Q: What does anisotropic Eliashberg theory in PBEsol give for ThSbSe (P4/nmm)?
A: The superconducting transition temperature from anisotropic Eliashberg theory is 0.0 K.

Task: estimate the DFT-r2SCAN result for CuZn3 (Pmm2, #25).
Answer: mass per unit volume 8.19 g/cm3, energy relative to competing phases 15 meV per atom, atomization energy per atom 2.15 eV per atom and N(EF) 0.21 per eV per atom

Q: What does r²SCAN+rVV10 give for Sn3Mo4Te8Cl6 (P312, #149)?
A: The mass per unit volume is 5.39 g/cm3, the energy relative to competing phases is 68 meV per atom and the atomization energy per atom is 3.60 eV per atom.

In experiments on CuGaO2 (Pna21), the band gap is 1.47 eV (powder, diffuse reflectance absorption edge).
Q: What does evGW0 from PBE give for delafossite CuGaO2?
A: The evGW0 direct band gap is 3.38 eV.